Simulation summary

YLuSi2O7 in C2, +0.8% uniaxial strain along [001] by r2SCAN -> mean atomic volume 13 Å³/atom
wurtzite BAs in P63mc, -2.4% biaxial strain in the (0001) plane by MACE-MPA-0 (machine-learned potential) -> mean atomic volume 14 Å³/atom; vs measured: unstrained BAs (F-43m): volume = 13.63 Å³/atom (diffraction)
Ca₃Hg₂ in P4/mbm by PBE -> mean atomic volume 31 Å³/atom
FePt₂Ni in P4/mmm, uniaxial strain ε = -1.2% along [001] by EAM (force field) -> mean atomic volume 13 Å³/atom
PbMgS₂ in R3m, under 6 GPa by rev-vdW-DF2 -> mean atomic volume 25 Å³/atom
27R-SiC in R3m by PBEsol -> mean atomic volume 10 Å³/atom; vs measured: volume = 10.34 Å³/atom (27-layer polytype, diffraction)
Sn6Ge5Si in Cm by PET-OMat-S (machine-learned potential) -> mean atomic volume 30 Å³/atom
NiTeSe in P3m1, uniaxial strain ε = +1% along [0001] by PBE -> mean atomic volume 21 Å³/atom
Al₄Hf₃C₆ in R3̄m, (0001) biaxial strain, ε = +1.5% by PET-OMat-S (machine-learned potential) -> mean atomic volume 12 Å³/atom
CuInI₄ in P3̄m1 by PBE+D3(BJ) -> mean atomic volume 32 Å³/atom
ZnFeSe2 in P-4m2, -2% uniaxial strain along [001] by rev-vdW-DF2 -> mean atomic volume 21 Å³/atom
Zr₃Mo₂Si₃ in P6₃/mcm by PBEsol -> mean atomic volume 17 Å³/atom